Relaxed structures from a DFT study of Ru on Zr's site in Pb2ZrTiO6 (R3m)

They can include metastable forms and reference structures, such as a clean host or a free molecule. Learned potentials proposed many of the starting structures, and made any amorphous part.

A periodic cell (36 O, 12 Pb, 6 Ti and 6 Zr atoms), relaxed in HSE06 with forces of up to 0.13 eV/Å left:
60
Lattice="5.7339 -6.621 -4.7477 -2.867 8.2762 -4.7477 5.7339 6.621 4.7477" pbc="T T T"
O 4.274 2.4 -7.643
Ti 2.814 1.649 -6.233
O 5.691 -1.666 -5.312
O 4.31 0.842 -5.332
O 2.936 3.314 -5.323
O 1.439 5.799 -5.328
O 4.324 5.803 -5.316
O 7.175 5.806 -5.322
Pb 5.627 3.317 -4.76
Pb 2.916 -1.666 -4.748
Zr 5.753 0.005 -3.87
Zr 2.804 4.958 -3.874
Zr 8.551 4.965 -3.851
O 4.204 -0.86 -2.892
O 7.224 -0.896 -2.864
O 5.645 1.763 -2.874
O 1.333 4.055 -2.86
O 4.369 4.137 -2.894
O 7.066 4.079 -2.861
O 2.942 6.711 -2.879
O 8.647 6.715 -2.862
O 1.534 9.032 -2.878
O 4.236 9.068 -2.882
O 7.297 9.073 -2.855
Pb 5.81 -3.281 -2.414
Pb 2.945 1.645 -2.426
Pb 8.747 1.665 -2.427
Pb 5.555 6.526 -2.447
Pb -0.12 6.712 -2.424
Ti 2.877 -1.656 -1.488
Ti 8.625 -1.65 -1.483
Ti 0.033 3.331 -1.48
Ti 5.774 3.285 -1.484
Ti 2.841 8.283 -1.487
O 2.861 0 -0.588
O 8.602 -0.004 -0.566
O 1.4 2.474 -0.554
O 4.29 2.491 -0.589
O 10.019 2.49 -0.576
O 5.687 4.965 -0.581
O 1.448 7.453 -0.565
O 4.29 7.451 -0.58
O 2.911 9.931 -0.578
O 4.324 12.417 -0.567
O 7.129 2.482 -0.545
O 7.2 7.47 -0.524
Pb 0.071 0.014 -0.002
Pb 5.804 0.008 -0.001
Pb 2.903 4.975 0.008
Pb 5.641 9.919 0.002
Zr 8.645 1.642 0.894
Zr 2.904 1.664 0.879
Zr 5.758 6.612 0.871
O 2.862 3.407 1.87
O 8.592 3.407 1.869
O 7.228 5.719 1.889
O 4.198 5.763 1.863
O 5.648 8.356 1.876
O 4.349 10.697 1.863
Pb 5.813 3.317 2.337

A periodic cell (36 O, 12 Pb, 6 Ti and 6 Zr atoms), relaxed in DD-RSH-CAM with forces of up to 0.14 eV/Å left:
60
Lattice="5.7339 -6.621 -4.7477 -2.867 8.2762 -4.7477 5.7339 6.621 4.7477" pbc="T T T"
O 4.264 2.418 -7.649
Ti 2.816 1.667 -6.231
O 5.711 -1.659 -5.33
O 4.304 0.843 -5.343
O 2.916 3.314 -5.324
O 1.437 5.815 -5.332
O 4.32 5.809 -5.336
O 7.17 5.81 -5.33
Pb 2.877 -1.637 -4.725
Pb 5.654 3.336 -4.739
Pb -2.805 8.295 -4.724
Pb 2.944 8.294 -4.732
Zr 5.735 0.021 -3.865
Zr 2.818 4.968 -3.869
Zr 8.564 4.978 -3.857
O 4.206 -0.856 -2.896
O 7.22 -0.893 -2.883
O 5.682 1.775 -2.887
O 1.332 4.081 -2.872
O 4.384 4.141 -2.897
O 7.083 4.08 -2.882
O 2.94 6.724 -2.886
O 8.647 6.724 -2.88
O 1.539 9.044 -2.883
O 4.234 9.082 -2.898
O 7.289 9.07 -2.864
Pb 5.835 -3.25 -2.394
Pb 2.867 1.628 -2.401
Pb 8.662 1.731 -2.388
Pb 5.59 6.555 -2.412
Pb -0.1 6.7 -2.394
Ti 2.881 -1.656 -1.487
Ti 8.637 -1.627 -1.485
Ti 0.023 3.337 -1.487
Ti 5.742 3.296 -1.491
Ti 2.843 8.283 -1.491
O 2.849 0.003 -0.6
O 8.594 -0.003 -0.573
O 1.415 2.49 -0.578
O 4.307 2.492 -0.59
O 7.147 2.489 -0.583
O 10.032 2.491 -0.59
O 5.705 4.97 -0.594
O 1.45 7.461 -0.58
O 4.293 7.462 -0.589
O 2.905 9.936 -0.598
O 4.325 12.423 -0.586
O 7.197 7.47 -0.549
Pb 2.863 4.972 0.03
Pb 5.666 9.917 0.022
Zr 2.904 1.663 0.883
Zr 8.648 1.662 0.898
Zr 5.732 6.618 0.881
O 2.85 3.41 1.857
O 8.583 3.421 1.861
O 7.24 5.749 1.867
O 4.197 5.751 1.866
O 5.706 8.37 1.86
O 4.352 10.689 1.855
Pb 5.802 3.303 2.354

A periodic cell (36 O, 12 Pb, 1 Ru, 6 Ti and 5 Zr atoms, charge +4, net moment 2 μB), relaxed in HSE06 with forces of up to 0.18 eV/Å left:
60
Lattice="5.7339 -6.621 -4.7477 -2.867 8.2762 -4.7477 5.7339 6.621 4.7477" pbc="T T T"
O 4.37 2.565 -7.72
O 2.979 0.149 -7.604
Ti 2.739 1.603 -6.16
O 4.349 5.726 -5.38
O 5.742 -1.675 -5.291
O 4.343 0.841 -5.305
O 2.924 3.264 -5.267
O 7.144 5.805 -5.299
O 1.442 5.863 -5.287
Pb 2.897 -1.555 -4.807
Pb 5.586 3.321 -4.818
Pb 2.907 8.28 -4.722
Zr 2.85 4.969 -3.885
Zr 8.616 5.024 -3.886
Zr 5.714 0.055 -3.798
O 1.254 9.038 -2.98
O 7.232 -1.043 -2.884
O 4.443 4.186 -2.882
O 2.969 6.768 -2.876
O 4.1 9.172 -2.863
O 4.233 -0.887 -2.829
O 5.767 1.78 -2.793
O 1.401 4.05 -2.826
O 7.15 4.131 -2.778
O 7.281 9.042 -2.827
Pb 2.613 1.753 -2.552
Pb 5.592 6.442 -2.47
Pb 5.755 -3.169 -2.439
Pb 8.681 1.866 -2.448
Pb -0.06 6.583 -2.356
Pb 2.839 11.512 -2.392
Ti 2.864 -1.819 -1.603
Ti 5.925 3.356 -1.553
Ti 8.602 -1.512 -1.42
Ti -0.013 3.3 -1.415
Ti 2.956 8.227 -1.382
O 2.84 0.277 -0.47
O 4.357 2.372 -0.514
O 10.057 2.445 -0.511
O 1.442 2.458 -0.516
O 7.237 2.54 -0.537
O 5.699 4.932 -0.528
O 1.511 7.379 -0.535
O 7.234 7.395 -0.45
O 4.322 7.47 -0.497
O 2.843 9.921 -0.548
O 4.32 12.436 -0.545
O 8.535 -0.016 -0.449
Pb 2.712 5.054 -0.118
Pb 11.385 0.007 -0.024
Pb 5.71 9.905 0.055
Ru 2.826 1.53 0.796
Zr 8.608 1.641 0.939
Zr 5.694 6.521 0.956
O 3.026 3.13 1.457
O 4.164 5.681 1.939
O 5.784 8.328 1.909
O 4.358 10.655 1.914
O 8.602 3.402 1.963
O 7.272 5.765 1.951

A periodic cell (36 O, 12 Pb, 1 Ru, 6 Ti and 5 Zr atoms, charge +3, net moment 1 μB), relaxed in HSE06 with forces of up to 0.23 eV/Å left:
60
Lattice="5.7339 -6.621 -4.7477 -2.867 8.2762 -4.7477 5.7339 6.621 4.7477" pbc="T T T"
O 4.461 2.535 -7.974
O 2.98 0.154 -7.601
Ti 2.725 1.576 -6.178
O 4.361 0.93 -5.351
O 5.71 -1.639 -5.319
O 2.978 3.298 -5.331
O 1.473 5.83 -5.31
O 4.331 5.81 -5.32
O 7.163 5.838 -5.269
Pb 5.541 3.267 -4.863
Pb 2.941 8.212 -4.77
Pb 2.944 -1.693 -4.722
Zr 2.834 4.939 -3.876
Zr 8.611 5.024 -3.883
Zr 5.749 0.054 -3.822
O 1.356 9.155 -2.991
O 7.233 -0.969 -2.88
O 4.225 -0.862 -2.867
O 4.427 4.174 -2.879
O 2.934 6.746 -2.876
O 5.687 1.792 -2.82
O 1.347 4.069 -2.849
O 4.16 9.101 -2.827
O 7.34 9.071 -2.844
O 7.149 4.116 -2.745
Pb 2.71 1.56 -2.468
Pb 5.54 6.452 -2.483
Pb 5.686 -3.224 -2.426
Pb 8.768 1.814 -2.438
Pb -0.045 6.602 -2.38
Ti 5.936 3.362 -1.602
Ti 2.886 -1.608 -1.439
Ti 8.616 -1.547 -1.412
Ti 0.041 3.308 -1.427
Ti 2.954 8.26 -1.391
O 2.867 0.013 -0.557
O 5.642 4.934 -0.552
O 1.47 7.418 -0.573
O 8.569 -0.005 -0.483
O 4.022 2.338 -0.458
O 1.432 2.529 -0.501
O 7.122 2.497 -0.495
O 10.023 2.488 -0.528
O 4.282 7.451 -0.486
O 2.862 9.919 -0.541
O 4.336 12.386 -0.527
O 7.206 7.433 -0.449
Pb 2.777 5.03 -0.045
Pb 5.686 9.931 0.046
Ru 2.957 1.698 0.814
Zr 5.709 6.525 0.925
Zr 8.611 1.656 0.964
O 2.896 3.176 1.783
O 8.623 3.405 1.917
O 4.173 5.665 1.909
O 7.239 5.719 1.938
O 5.728 8.304 1.944
O 4.341 10.645 1.883
Pb 5.851 3.303 2.355
Pb 5.682 6.618 4.682

A periodic cell (36 O, 12 Pb, 1 Ru, 6 Ti and 5 Zr atoms, charge +4), relaxed in DD-RSH-CAM with forces of up to 0.11 eV/Å left:
60
Lattice="5.7339 -6.621 -4.7477 -2.867 8.2762 -4.7477 5.7339 6.621 4.7477" pbc="T T T"
O 4.423 2.604 -7.902
Ti 2.74 1.584 -6.15
O 4.342 5.773 -5.365
O 5.778 -1.654 -5.32
O 4.361 0.896 -5.346
O 2.946 3.288 -5.316
O 1.438 5.829 -5.312
O 7.15 5.834 -5.261
Pb 5.587 3.244 -4.812
Pb 0.029 3.317 -4.679
Pb -2.802 8.272 -4.724
Zr 2.867 4.995 -3.854
Zr 8.601 4.999 -3.868
Zr 5.704 0.013 -3.81
O 1.227 9.015 -3.184
O 7.241 -0.979 -2.882
O 5.798 1.782 -2.877
O 1.382 4.083 -2.861
O 4.433 4.139 -2.869
O 2.953 6.777 -2.872
O 8.697 6.781 -2.869
O 4.177 -0.825 -2.835
O 7.315 9.072 -2.808
O 4.125 9.155 -2.846
O 7.136 4.119 -2.743
Pb 2.675 1.632 -2.465
Pb 5.783 -3.283 -2.359
Pb 8.574 1.825 -2.39
Pb 5.648 6.434 -2.413
Pb 0.005 6.676 -2.346
Pb 2.921 11.592 -2.348
Ti 5.85 3.349 -1.554
Ti 2.888 -1.711 -1.503
Ti -0.078 3.346 -1.483
Ti 8.621 -1.5 -1.376
Ti 3.001 8.228 -1.371
O 2.679 0.112 -0.586
O 4.208 2.22 -0.555
O 1.548 2.49 -0.551
O 1.502 7.413 -0.595
O 7.144 2.486 -0.527
O 10.052 2.506 -0.506
O 5.681 4.917 -0.547
O 4.323 7.438 -0.484
O 7.222 7.401 -0.453
O 2.845 9.908 -0.536
O 4.301 12.413 -0.539
O 8.522 0.021 -0.448
Pb 5.84 0.092 0.038
Pb 2.71 5.022 -0.035
Pb 8.552 4.983 0.036
Ru 2.896 1.64 0.641
Zr 8.652 1.67 0.985
Zr 5.67 6.552 0.98
O 2.967 3.11 1.547
O 4.155 5.663 1.949
O 7.206 5.687 1.911
O 4.38 10.658 1.928
O 8.593 3.43 1.955
O 5.808 8.326 1.951

A periodic cell (36 O, 12 Pb, 1 Ru, 6 Ti and 5 Zr atoms, charge +4), relaxed in DD-RSH-CAM with forces of up to 0.13 eV/Å left:
60
Lattice="5.7339 -6.621 -4.7477 -2.867 8.2762 -4.7477 5.7339 6.621 4.7477" pbc="T T T"
O 4.367 2.568 -7.803
Ti 2.728 1.595 -6.157
O 4.338 5.776 -5.369
O 5.787 -1.681 -5.302
O 4.357 0.859 -5.324
O 2.962 3.274 -5.292
O 1.435 5.832 -5.305
O 7.147 5.856 -5.266
Pb 5.552 3.293 -4.817
Pb 8.464 8.216 -4.784
Pb 2.862 -1.6 -4.73
Pb -0.011 3.301 -4.68
Zr 2.852 4.974 -3.867
Zr 8.611 5.005 -3.87
Zr 5.714 0.055 -3.796
O 1.222 9.005 -2.989
O 7.24 -1.004 -2.873
O 4.462 4.201 -2.893
O 2.942 6.775 -2.875
O 4.114 9.158 -2.858
O 4.239 -0.902 -2.833
O 5.761 1.783 -2.81
O 1.399 4.054 -2.845
O 7.158 4.108 -2.776
O 8.694 6.766 -2.848
O 7.289 9.052 -2.813
Pb 2.582 1.673 -2.541
Pb 5.737 -3.172 -2.39
Pb 8.655 1.849 -2.412
Pb 5.614 6.437 -2.445
Pb 2.963 11.561 -2.367
Pb -0.063 6.565 -2.328
Ti 5.912 3.358 -1.564
Ti 2.889 -1.713 -1.519
Ti 8.613 -1.494 -1.398
Ti -0.02 3.298 -1.43
Ti 2.968 8.225 -1.388
O 1.458 2.42 -0.563
O 2.854 9.919 -0.567
O 2.877 0.155 -0.545
O 4.331 2.356 -0.535
O 7.214 2.529 -0.539
O 10.054 2.481 -0.515
O 5.715 4.933 -0.539
O 1.526 7.363 -0.537
O 4.314 7.441 -0.508
O 4.316 12.449 -0.545
O 8.551 0.014 -0.448
O 7.223 7.423 -0.443
Pb 2.684 5.091 -0.092
Pb 5.836 0.011 -0.002
Ru 2.764 1.529 0.713
Zr 8.62 1.678 0.983
Zr 5.672 6.53 0.954
O 3.052 3.1 1.445
O 7.254 5.767 1.933
O 5.78 8.338 1.905
O 4.376 10.669 1.915
O 8.564 3.435 1.969
O 4.158 5.703 1.956

A periodic cell (36 O, 12 Pb, 1 Ru, 6 Ti and 5 Zr atoms, charge +3, net moment 1 μB), relaxed in DD-RSH-CAM with forces of up to 0.14 eV/Å left:
60
Lattice="5.7339 -6.621 -4.7477 -2.867 8.2762 -4.7477 5.7339 6.621 4.7477" pbc="T T T"
Ti 2.711 1.573 -6.161
O 4.344 0.909 -5.352
O 5.739 -1.639 -5.323
O 2.995 3.293 -5.328
O 1.456 5.797 -5.318
O 4.315 5.84 -5.332
O 7.147 5.836 -5.268
Pb 5.52 3.253 -4.848
Pb 2.954 8.219 -4.758
Pb 2.93 -1.699 -4.698
Zr 2.825 4.944 -3.864
Zr 8.611 5.026 -3.879
Zr 5.744 0.049 -3.819
O -1.242 9.137 -3.25
O 1.36 9.184 -3.019
O 4.243 -0.891 -2.867
O 7.245 -0.948 -2.879
O 4.437 4.198 -2.884
O 2.915 6.748 -2.875
O 8.686 6.787 -2.853
O 5.677 1.8 -2.833
O 1.347 4.061 -2.849
O 7.157 4.111 -2.756
O 4.164 9.09 -2.838
O 7.35 9.092 -2.835
Pb 5.541 6.435 -2.455
Pb 5.716 -3.223 -2.395
Pb 2.69 1.529 -2.445
Pb 8.767 1.805 -2.409
Pb -0.05 6.599 -2.358
Pb 3.003 11.559 -2.375
Ti 5.945 3.364 -1.618
Ti 2.89 -1.624 -1.44
Ti 8.628 -1.534 -1.395
Ti 0.039 3.31 -1.435
Ti 2.961 8.242 -1.387
O 2.9 0.006 -0.578
O 5.679 4.932 -0.561
O 1.473 7.434 -0.578
O 2.889 9.913 -0.552
O 8.595 0.013 -0.486
O 4.007 2.344 -0.466
O 1.419 2.493 -0.535
O 7.12 2.49 -0.523
O 10.017 2.515 -0.534
O 4.28 7.417 -0.5
O 4.317 12.415 -0.541
O 7.189 7.447 -0.448
Pb 2.766 5.027 -0.013
Pb 5.684 9.933 0.068
Ru 2.963 1.697 0.795
Zr 5.706 6.524 0.933
Zr 8.624 1.656 0.974
O 2.863 3.159 1.756
O 8.575 3.41 1.909
O 4.171 5.663 1.915
O 7.252 5.755 1.935
O 5.691 8.322 1.926
O 4.356 10.688 1.88
Pb 5.695 6.618 4.707

A periodic cell (36 O, 12 Pb, 1 Ru, 6 Ti and 5 Zr atoms, charge -2), relaxed in r2SCAN with forces of up to 0.16 eV/Å left:
60
Lattice="5.7339 -6.621 -4.7477 -2.867 8.2762 -4.7477 5.7339 6.621 4.7477" pbc="T T T"
O 4.253 2.452 -7.618
Ti 2.832 1.646 -6.235
O 4.306 0.841 -5.312
O 2.9 3.303 -5.279
O 7.148 5.746 -5.3
O 1.427 5.797 -5.261
O 4.32 5.76 -5.291
O 5.679 -1.697 -5.229
Pb 2.9 -1.65 -4.772
Pb 5.716 3.357 -4.764
Zr 5.762 -0.015 -3.903
Zr 2.814 4.953 -3.894
Zr 8.613 5.03 -3.906
O 4.178 -0.76 -2.863
O 5.687 1.759 -2.873
O 7.131 4.043 -2.881
O 4.417 4.169 -2.861
O 2.952 6.719 -2.882
O 8.628 6.735 -2.856
O 1.503 9.04 -2.861
O 4.213 9.088 -2.871
O 7.275 9.086 -2.853
O 7.239 -0.914 -2.845
O 1.334 4.08 -2.836
Pb -0.047 7.053 -2.577
Pb 6.094 -3.478 -2.533
Pb 8.641 1.888 -2.464
Pb 5.579 6.546 -2.462
Pb 2.872 1.422 -2.417
Ti 2.873 -1.727 -1.492
Ti 8.589 -1.604 -1.483
Ti 0.044 3.34 -1.482
Ti 5.711 3.276 -1.499
Ti 2.849 8.286 -1.513
O 10.011 2.441 -0.583
O 7.199 2.485 -0.573
O 5.734 4.997 -0.581
O 1.435 7.442 -0.566
O 4.304 7.472 -0.568
O 2.854 9.916 -0.556
O 2.853 -0.071 -0.528
O 8.593 -0.049 -0.496
O 1.368 2.491 -0.483
O 4.372 2.512 -0.489
O 7.199 7.472 -0.516
O 4.334 12.366 -0.526
Pb 5.672 0.039 -0.015
Pb 0.104 0.133 -0.017
Pb 2.863 4.8 0.009
Pb 5.693 9.923 -0.009
Ru 2.885 1.65 0.676
Zr 8.613 1.671 0.887
Zr 5.713 6.591 0.878
O 2.857 3.351 1.891
O 8.63 3.45 1.858
O 4.222 5.683 1.896
O 7.265 5.804 1.887
O 5.736 8.347 1.878
O 4.318 10.611 1.874
Pb 5.394 3.146 2.222
